Simulation summary

Ag3CsF6 (P1), neutral Ag vacancy (V_{Ag}) (site 2 of 3), 30-atom supercell / r²SCAN+D3(BJ) / computed widest gap near the Fermi level: 2.178 eV / computed gap between filled and empty levels: 0.000 eV
BaCa3Se4 (P63/mmc), neutral Ca self-interstitial (Ca_{i}), 48-atom supercell / GGA-PBEsol (remark: doubtful) / computed widest gap near the Fermi level: 1.536 eV
CaFeO5Sb (C2/c), Ni incorporated on the Fe sublattice (Ni_{Fe}), sublattice concentration 1/4 / HSE / computed widest gap near the Fermi level: 3.054 eV / computed gap between filled and empty levels: 3.054 eV / net spin moment of the cell: 2 μB / largest spin moment on one atom: 3.965 μB
w-BN / HSE / computed widest gap near the Fermi level: 6.516 eV / computed gap between filled and empty levels: 6.516 eV; vs expt.: BN (hexagonal layered, P63/mmc): band gap 6.08 eV (two-photon excitation spectroscopy)
AlAs3Ga2 (P21), neutral Ga antisite on the Al site (Ga_{Al}), 72-atom supercell / PBE0 / computed widest gap near the Fermi level: 2.454 eV / computed gap between filled and empty levels: 2.454 eV
hexagonal TeZn (P63mc) / vdW-DF3-opt2 / computed widest gap near the Fermi level: 1.124 eV / computed gap between filled and empty levels: 1.124 eV; vs expt.: TeZn (P63mc): band gap 2.3 eV (nanostructure, micro-photoluminescence of single nanowires at room temperature)
chalcopyrite As2GeZn / DD-RSH-CAM / computed widest gap near the Fermi level: 1.083 eV / computed gap between filled and empty levels: 1.083 eV; vs expt.: band gap 1.15 eV (chalcopyrite, 300 K)
Cl3CuRb (C2/c) / HSE / computed widest gap near the Fermi level: 2.805 eV / computed gap between filled and empty levels: 2.607 eV / largest spin moment on one atom: 0.656 μB
SnGe2SiO8 (P2/m), neutral O vacancy (next to 2 Ge and 1 Sn), 48-atom cell / r²SCAN / computed widest gap near the Fermi level: 2.970 eV / computed gap between filled and empty levels: 2.970 eV
NbNaK2O4 (I-4), Rb on the K site (site 2 of 2), 1 out of 10 / GGA-PBEsol / computed widest gap near the Fermi level: 4.056 eV / computed gap between filled and empty levels: 4.056 eV
S4SnW (P-3m1), Se incorporated on the S sublattice (Se_{S}) (site 3 of 4), sublattice concentration 1/24 / r²SCAN0 / computed widest gap near the Fermi level: 0.991 eV / computed gap between filled and empty levels: 0.991 eV
Cd4HgTe6Zn (Cm), neutral Zn antisite on the Te site (Zn_{Te}) (site 5 of 6), 36-atom supercell / HSEsol (remark: doubtful: the step to a band edge, which was taken from another method's bands, may not hold here) / computed widest gap near the Fermi level: 0.961 eV / computed gap between filled and empty levels: 0.961 eV
Ga2S2Te (I41md), Fe substituting for Ga, 1 in 16 / DD-RSH-CAM / computed widest gap near the Fermi level: 2.783 eV / computed gap between filled and empty levels: 2.783 eV / net spin moment of the cell: 5 μB / largest spin moment on one atom: 4.161 μB
Hg2SeTe3Zn2 (P-4m2), In incorporated on the Zn sublattice (In_{Zn}), sublattice concentration 1/8 / HSE / computed widest gap near the Fermi level: 0.385 eV / computed gap between filled and empty levels: 0.000 eV
I6Li2Te, neutral Te vacancy (V_{Te}) in a sheet, 63-atom supercell / GGA-PBEsol / computed widest gap near the Fermi level: 1.021 eV / computed gap between filled and empty levels: 0.000 eV
AsAuKRb (Ama2) / HSE / computed widest gap near the Fermi level: 1.589 eV / computed gap between filled and empty levels: 1.589 eV